Comparing methods with experiment: volume

Li2MnP2O7 (P21/c). In the lab it is 11.08 Å³/atom (295 K, diffraction). Calculations give 11.07 Å³/atom with r2SCAN+U.

GdFe3(BO3)4 (P3121). Measurements give 9.90 Å³/atom (90 K, diffraction). Calculations give 10.03 Å³/atom with r2SCAN+U.

CdSbS2Br (C2/m). In the lab it is 24.56 Å³/atom (293 K, diffraction). Calculations give 25.28 Å³/atom with r2SCAN, 23.1 Å³/atom with LDA, 23.88 Å³/atom with PBEsol, 25.82 Å³/atom with PBE, 26.99 Å³/atom with vdW-DF, 26.41 Å³/atom with MACE-MPA-0 (machine-learned potential), 25.34 Å³/atom with PET-MAD-S 1.6 (machine-learned potential) and 24.54 Å³/atom with MACE-MPA-0+D3(BJ) (machine-learned potential).

NH4ScAs2O7 (P21/c). Experiment gives 11.69 Å³/atom (293 K, diffraction). Calculations give 11.87 Å³/atom with r2SCAN and 11.97 Å³/atom with HSE06.